First-principles data

- SiGe3N4O2 (P1, No. 1), +1.5% (001) biaxial strain: evGW@r²SCAN computed minimum direct band gap 6.047 eV
- MnFe3PtNi3 (Imm2, No. 44): r2SCAN longest Fe bond length in the first coordination shell 2.629 Å
- CaS2C2O6F6 (R-3, No. 148), +2.4% (0001) biaxial strain: r²SCAN+D3(BJ) (remark: doubtful: the pseudopotential, basis or grid may have caused an error) unit cell dimension a 5.366 Å, lattice constant c 30.73 Å, ρ_calc 2.199 g/cm3 [observed: unstrained CaS2C2O6F6 (R-3): a = 5.605 Å (synchrotron X-ray powder diffraction)]
- Ca4SnTe5 (I4/mmm, No. 139), under 6 GPa pressure: PBEsol average volume per atom 28.0 Å^3/atom
- NbAl2 (P6422, No. 181): mBEEF density of electronic states g(E) within roughly 0.2 eV on either side of the Fermi level 0.781 states/eV per atom
- WRu8 (I4/mmm, No. 139): mTASK density of electronic states g(E) within roughly 0.2 eV on either side of the Fermi level 0.978 states/eV per atom
- TaPt2S4Te2 (C2/m): r2SCAN (remark: doubtful: a missing or small moment may come from starting with too little spin, or none) density of electronic states g(E) within roughly 0.2 eV on either side of the Fermi level 0.605 states/eV per atom
- Zr5Al3 (I4/mcm), -2.25% uniaxial strain along [001], other dimensions held: BEEF-vdW (remark: doubtful: the average over energy may be far from the value at the Fermi level itself, and can even change the other way) density of electronic states g(E) within roughly 0.4 eV on either side of the Fermi level 1.104 states/eV per atom
- Sn4PbHgSe6 (C2/m, No. 12): r2SCAN unit cell dimension a 7.323 Å, b-axis lattice constant 12.76 Å, lattice constant c 7.345 Å, ρ_calc 6.951 g/cm3, mean distance to the closest neighbouring atom 2.969 Å, angle between the a and c axes of the conventional cell 109.3 °
- Nb3Ni2AgAl15 (Cm, No. 8): SevenNet-0 (machine-learned potential) (remark: without LO-TO splitting) maximum zone-center phonon frequency (no LO-TO splitting) 369 1/cm
- CuAu6Al (P4/mmm): MACE-MPA-0 (machine-learned potential) heat of formation -0.11 eV per atom
- Fe2CoNi (P4/mmm, No. 123), -4.5% (110) biaxial strain: WC total magnetic moment per atom 1.87 μB/atom